## NbMoCN [P$\bar{3}$m1, #164], 2 + 2 superlattice
DFT-LDA results
density of electronic states g(E) within roughly 0.4 eV on either side of the Fermi level: 0.540 states/eV per atom

## Ti2Si [P4/nmm]
r2SCAN meta-GGA results
calculated band gap: 0.00 eV

## ZrSnO4 [Pmmn], 2 + 2 superlattice
GGA-PBEsol results
atomic volume: 11.3 A^3/atom

## ScCoBC [Pmm2, #25], 2 + 2 superlattice
WC results
density of electronic states g(E) within roughly 0.4 eV on either side of the Fermi level: 0.583 states/eV per atom

## manganese tungsten oxide (MnWO4) [P2/c, monoclinic]
r2SCAN meta-GGA results
remark: not the ground state
atomic volume: 11.4 A^3/atom
measured: volume 11.58 Å³/atom (diffraction)

## MnPtSe$_{2}$S$_{2}$ [P2$_{1}$/m, #11], 2 + 2 superlattice
rev-vdW-DF2 results
total magnetic moment per atom: 0.46 μB/atom

## SnPbSb$_{2}$O$_{4}$ICl [Cm, #8], 2 + 2 superlattice
r2SCAN meta-GGA results
conduction-band effective mass: 0.47 m₀

## Fe$_{2}$Pt$_{2}$NiAuCu$_{2}$ [P$\bar{4}$m2, #115], 1 + 1 superlattice
r2SCAN meta-GGA results
total magnetic moment per atom: 0.99 μB/atom

## Sc$_{2}$Ni$_{8}$ZnAu [P$\bar{4}$m2, #115], 1 + 1 superlattice
SevenNet-0 (machine-learned potential) results
bulk modulus: 165 GPa

## Ge$_{2}$SeTe, nanosheet
r²SCAN+rVV10 results
E$_{form}$: 0.01 eV atom⁻¹

## NaSbSe$_{2}$ [R$\bar{3}$m, #166]
GGA-PBEsol results
atomic volume: 25.3 A^3/atom

## TiPtCuAu [I$\bar{4}$m2, #119]
LAK results
total magnetic moment per atom: 0.16 μB/atom

## InGaAl2Sb2As2 [P222, #16], 2/2 superlattice
GGA-PBEsol results
calculated band gap: 0.00 eV

## BaSrS$_{6}$ [Pc, #7], 2 + 2 superlattice
GGA-PBEsol results
atomic volume: 25.5 A^3/atom

## Mg$_{2}$TaPt$_{3}$ [P4/mmm, #123]
HSE06 hybrid DFT results
atomic volume: 15.7 A^3/atom

## Mg2TaPd3 [P4/mmm]
TM results
remark: doubtful: it includes the strain energy of another functional's geometry
E$_{form}$: -0.49 eV atom⁻¹

## WVS4 [Cmm2]
r²SCAN+rVV10 results
remark: doubtful: it includes the strain energy of another functional's geometry
E$_{form}$: -1.00 eV atom⁻¹

## TaCoNiAl [F-43m], 1 + 1 superlattice
EAM (force field) results
Debye temperature Θ$_{D}$ from the average sound velocity: 213.4 K

## Cu3KRbCsAsP [R3m, rhombohedral], 1/1 superlattice
MACE-MPA-0 (machine-learned potential) results
Voigt–Reuss–Hill shear modulus: 5.21 GPa
VRH Young's modulus: 13.63 GPa
C11: 22.27 GPa
C12: 2.51 GPa
C13: 8.43 GPa
C33: 24.71 GPa

## BaMg2Pt [Cmcm]
GGA-PBEsol results
atomic volume: 25.7 A^3/atom

## LuScSe$_{4}$ [P4mm, #99], 1 + 1 superlattice
PET-OMat-S (machine-learned potential) results
highest phonon frequency at q = 0 for the cell used in the calculation: 218.2 cm-1

## MoFePt$_{2}$ [P4/mmm, #123]
HISS results
calculated band gap: 0.00 eV

## Sn2Ge2SeSTe2 [Pc, #7], 2/2 superlattice
HSE06 hybrid DFT results
ρ: 5.707 g/cm³
average nearest-neighbor distance ⟨d$_{NN}$⟩: 2.768 angstrom
lattice parameter along the a axis: 7.647 angstrom
b lattice parameter: 8.332 angstrom
lattice parameter c: 7.207 angstrom
angle β between the conventional lattice vectors a and c: 108.3 °

## GdErB$_{3}$C$_{2}$ [Pmmm, #47], 2 + 2 superlattice
r2SCAN meta-GGA results
total magnetic moment per atom: 1.45 μB/atom